Simulation summary

rock salt lutetium monosulfide by r2SCAN+rVV10 => cell volume per atom 19.1 Å^3/atom [measured: volume = 18.85 Å³/atom (diffraction)]
CuBSeS in Pna21 by DFT (r2SCAN) => cell volume per atom 15.4 Å^3/atom
Cu: the Cu(111) surface with 3 O and 3 H added, structure 75ffc4 by PBEsol => net change in energy since the start -0.25 eV
MoS2: monolayer MoS2 with 2 O and 1 H added, and 1 Mo removed, structure 202725 by DFT (r2SCAN) => net change in energy since the start -4.50 eV
Ga-doped Si (3.5×10¹³ cm⁻³) under +0.42% strain by effective-mass theory with HSE06 parameters and dopant level => Eb 44.6 meV, √⟨r²⟩ 2.43 nm
SnS with 50% SnSe, doped with 10^19.6 cm⁻³ K, grown at 650 °C with anion share 1 by r2SCAN => log10 of the hole concentration in cm⁻³ 20.34, log10 of the compensating charge concentration in cm⁻³ 15.43, supersaturation of the dopant 0.0417 eV
HgSb2S4 in C2/m by r2SCAN+rVV10 => heat of formation -0.27 eV per atom
ThPt₃B₂ in P6/mmm, no. 191 by r2SCAN+rVV10 => heat of formation -0.52 eV per atom